{"formula": "spinel ZnIn2O4", "sg": "Fd-3m", "case": "ε_[111] = +2%, uniaxial", "xc": "CHGNet 0.3.0 (machine-learned potential)", "atomic volume [Å3/atom]": 13}
{"formula": "C", "sg": "R-3m", "case": "-1% biaxial strain in the (0001) plane", "xc": "GFN1-xTB (tight binding)", "atomic volume [Å3/atom]": 8, "lab value": "unstrained C (Fd-3m): volume = 5.67 Å³/atom (313 K, diffraction)"}
{"formula": "CsCl-type RbBr", "sg": "Pm-3m", "xc": "HSE06", "theoretical bandgap energy [eV]": 5.1, "lab value": "RbBr (rocksalt, Fm-3m): band gap = 7.4 eV"}
{"formula": "Mg3Zn2O5", "sg": "C2/m", "case": "+0.8% biaxial strain in the (001) plane", "xc": "PBEsol", "theoretical bandgap energy [eV]": 2.3}
{"formula": "Au5HCl4", "sg": "I4/mmm", "xc": "HSE03", "theoretical minimum direct band gap [eV]": 0.670}
{"formula": "antifluorite K2Te", "case": "shear strain of +6.75% between the [001] and [110] directions", "xc": "r2SCAN+D3(BJ)", "conduction-band effective mass [m₀]": 0.31}
{"formula": "NbWTe4", "sg": "P-6m2", "xc": "vdW-DF-cx", "average DOS within approximately ±0.2 eV of the Fermi level [states/eV per atom]": 0.567}
{"formula": "rock-salt InN", "case": "fixed HfN cell", "xc": "PET-MAD-S 1.6 (machine-learned potential)", "VRH shear modulus G [GPa]": 138.1, "Young's modulus E in the Hill approximation [GPa]": 355.2, "elastic constant C11 [GPa]": 440.6, "elastic constant C12 [GPa]": 195.4, "elastic constant C44 [GPa]": 149.4, "VRH Poisson's ratio": 0.286}
{"formula": "HfRu2VO8", "sg": "P-4m2", "xc": "r²SCAN", "calculated density [g/cm3]": 6.370, "mean nearest-neighbor separation [Å]": 1.947, "a [Å]": 3.820, "unit cell dimension c [Å]": 9.995, "mean distance d_avg of the 6 nearest atoms from the Ru site [Å]": 1.994}
{"formula": "Pb2TiVS6", "sg": "Pmm2", "xc": "LDA", "formation energy per atom [eV atom⁻¹]": -0.8}
{"formula": "MgCuO2", "sg": "R-3m", "xc": "PBE", "theoretical bandgap energy [eV]": 0.0}
{"formula": "BaHfGe2Cl", "sg": "Cc", "case": "+2.4% uniaxial strain along [100]", "xc": "MS2", "average DOS within approximately ±0.2 eV of the Fermi level [states/eV per atom]": 0.336}